[LDA] magnesium scandium aluminum oxide MgScAlO4 (space group R3m, rhombohedral), neutral native Sc interstitial, biaxially strained by +0.5% in the (0001) plane (ordered-cell indices), supercell of 28 atoms, chemical potentials of the pure elements (remark: doubtful: it includes the strain energy of another functional's geometry): E_form = 3.8 eV
[PBEsol] intermetallic Li3Mg3Ag2 (space group Amm2, orthorhombic), Sn-for-Li substitution (site 1 of 2), 1-in-12 replacement: a-axis lattice constant = 4.798 angstrom, b-axis lattice constant = 5.902 angstrom, unit-cell edge length c = 10.27 angstrom, mean distance between the dopant and its 12 nearest neighbours = 2.972 angstrom, change in average atomic volume = 0.821 %
[PBEsol] strontium zirconium titanium oxide Sr2ZrTiO6 (space group I4/m, tetragonal), N-for-O substitution (4-fold site), doped with 8.33% nitrogen: a-axis lattice constant = 5.643 angstrom, unit-cell edge length c = 8.102 angstrom, mean distance between the dopant and its 2 nearest neighbours = 2.058 angstrom, change in average atomic volume = 1.076 %
[PET-OMAD-S (machine-learned potential)] Ti2ZrTaGe4Si4 (space group C222): bulk modulus = 133 GPa
[PBE] IrCoAl4 (space group P4/mmm): density of states N(E) averaged over approximately E_F ± 0.4 eV = 0.383 states/eV per atom
[PET-MAD-S 1.6 (machine-learned potential)] zirconium titanium nitride Zr2Ti3N5 (space group C2/m, monoclinic), (0 0 1) surface plane, film 14.6 angstroms in thickness: specific surface energy = 2.0 J/m²
[r²SCAN] Si5C (space group I-4m2, tetragonal), P-for-Si substitution (site 2 of 3), 1-in-45 replacement: energy of substitution = -0.3 eV
[RPBE] FeSe (space group P4/nmm), sheet, 3 layers (remark: doubtful): vacuum work function = 4.2 eV; vs measured: FeSe (P4/nmm): work function = 5.05 eV (on the (001) face, by laser photoemission, on a cleaved crystal)
[HSE06@PBE] orthorhombic lead fluoride: calculated band gap E_g = 5.5 eV; vs measured: PbF2 (Fm-3m): band gap = 5.84 eV (298 K, reflectance)
[PBEsol] In2GaAlP4 (space group P3m1), neutral P vacancy (next to 3 Al and 1 In), 32-atom cell: mean outward NN displacement Δr around the defect = -0.123 angstrom, maximum host-atom displacement = 0.748 angstrom
[PBEsol] HfTi3, (0001) film, about 9 Å thick, with In for the outermost Hf: vacuum work function = 4.4 eV
[vdW-DF-cx] InTe (space group R3m), sheet, 2 layers: calculated band gap E_g = 1.0 eV; vs measured: InTe (P63/mmc): band gap = 1.8 eV (film, 2 layers, scanning tunnelling spectroscopy)
[r²SCAN] BiSbSTe2 (space group Pm, monoclinic): direction-averaged hole mass m_h (harmonic mean) = 0.109 mₑ
[PBE+D3(BJ)] TaWS2Se2 (space group P3m1), P substituting for S (next to 3 Ta), 12.5% P: density of states N(E) averaged over approximately E_F ± 0.4 eV = 0.362 states/eV per atom
[HSE06@PBE] InGa3TeSe3 (space group P3m1), neutral Se vacancy (site 2 of 3), under -2.4% of biaxial strain in the (0001) plane (on the ordered crystal's own axes), 32-atom cell: calculated width of the largest electronic gap close to E_F = 0.783 eV, calculated energy separation between the highest filled and lowest empty states = 0.783 eV
[non-SCC DFTB+LJ (tight binding)] BN (space group F-43m), (110) surface, 5.1 Å film: calculated band gap E_g = 4.0 eV; vs measured: bulk BN (cubic, F-43m): band gap = 6.4 eV